DFT results

Compound  Symmetry  Case  expt.  Functional  Remark  Result
Al2Cu  P-3m1  (10-10) surface, 10.0 Å film  -  PBE  -  average DOS within approximately ±0.2 eV of the Fermi level 0.356 states/eV per atom
ordered HgSe0.25S0.75  #215  -  -  Stillinger-Weber (force field)  -  formation energy referenced to the F-43m phases of HgS and HgSe 2.910 meV atom⁻¹
(110) MoCrAl surface  #107  10.8 Å slab  -  PBE+rVV10L  doubtful  average DOS within approximately ±0.2 eV of the Fermi level 0.861 states/eV per atom
α-tin monoselenide  -  atomically thin sheet, 3 monolayers  SnSe (orthorhombic (GeS-type, Pnma)): electron affinity 4.03 eV ((100) face, photoemission plus optical absorption)  r2SCAN  -  electron affinity 3.52 eV
MgTaNbO6  P-421m  Mo substituting for Nb, 1 in 4  -  PBEsol  -  total magnetization of the cell 1 Bohr magnetons
PtNiSi  I-4m2  -  -  PBEsol  -  lowest zone-center optical phonon frequency (negative if imaginary) 205.2 cm^-1
GeHfSn4N8  Pm  -  -  PBE  doubtful  direction-averaged hole mass mh (harmonic mean) 1.677 m0
TaW  -  thin (010)-oriented layer, parent-cubic {110} orientation, thickness of about 9 Å, with replacement of the outermost tantalum by niobium  -  PBE  -  work function Φ 4.63 eV
KNaSbNbO6  F-43m  neutral Na-on-Nb antisite, 40-atom cell  -  r2SCAN  -  mean outward relaxation of the nearest neighbours around the defect 0.096 Å; max. displacement of host atoms 0.345 Å
zinc silicon nitride (ZnSiN2)  #160  (11-20) facet, 4.6 Å slab  -  PET-OMAD-S (machine-learned potential)  -  γ_surf 1.48 J/m^2
NbTi3O8  #65  substitutional vanadium on the titanium site (site 2 of 2), 1/6 substitution  -  r2SCAN  -  cell parameter a 6.569 Å; b lattice parameter 6.619 Å; length of lattice vector c 5.970 Å; ⟨d⟩ from the doped site to its 6 NNs 2.034 Å; volumetric strain based on volume per atom -0.051 %
(111) vacancy-ordered double perovskite cesium tin(IV) chloride surface  -  6.2 Å slab  bulk Cs2SnCl6 (vacancy-ordered double perovskite, Fm-3m): band gap 3.9 eV  HSE06@PBE  -  calculated VBM–CBM gap 4.37 eV
tantalum hemicarbide (Ta2C)  -  thin (10-10)-oriented layer, ~8 Å thick, outermost Ta replaced by Nb  -  RPBE  -  work function Φ 3.12 eV
cadmium germanium nitride (CdGeN2)  #160  (11-20) facet, 10.0 Å slab  -  PBE  -  nearest-neighbor distance averaged over all atoms 1.926 Å; film thickness (nucleus to nucleus) 9.328 Å; separation of the closest pair of atoms 1.763 Å
PdGa5  #140  neutral palladium-site vacancy (V_Pd), 24 atoms/cell  -  PBEsol  doubtful  average DOS within approximately ±0.4 eV of the Fermi level 0.311 states/eV per atom
(010) BeHgZnTe3 surface  #8  8.5 Å slab  -  r2SCAN  -  calculated direct band gap 1.950 eV